DFT results

formula	symmetry	system	functional	remark	mean atomic volume [A^3/atom]	expt.
Co2PtAl3 intermetallic	P4/mmm, tetragonal	-	r²SCAN	-	12.3	-
ordered SrSi0.5Ge0.5O3	P4/mmm, tetragonal	1/1 SL	r²SCAN	-	10.4	-
Ti2Cu3	I4/mmm	-	GGA-PBEsol	-	13.4	volume = 13.77 Å³/atom (diffraction)
ordered Hf2CTe0.5Se0.5	R3m, rhombohedral	1/1 SL	GGA-PBEsol	-	16.2	-
L10 NiFe	P4/mmm	-	HISS	-	11.6	volume = 11.49 Å³/atom (diffraction)
ordered Ba0.5Ca0.5Si2	P6/mmm, hexagonal	1/1 SL	PET-OMAD-S (machine-learned potential)	-	22.0	-
ordered CoTe0.5Se0.5S	Pm, monoclinic	1/1 SL	r²SCAN	doubtful: the cells may be in different spin or electronic states, so their differences needn't come from the stated change	16.7	-
Ru3P2 (ruthenium phosphide)	P-3m1, trigonal	-	GGA-PBEsol	-	13.5	-
RhPt2Al2 intermetallic	Cmmm, orthorhombic	-	r²SCAN	-	14.5	-
Cs2BiSbTe4	Pm, monoclinic	2/2 SL	rMS-RPBEl	-	42.0	-
ordered Ni2Al0.5Ga0.5SiGe2	P1, triclinic	1/1 SL	GGA-PBEsol	-	13.8	-
Ti2Co3Ir3	R-3m	1 + 1 superlattice	LDA	-	12.5	-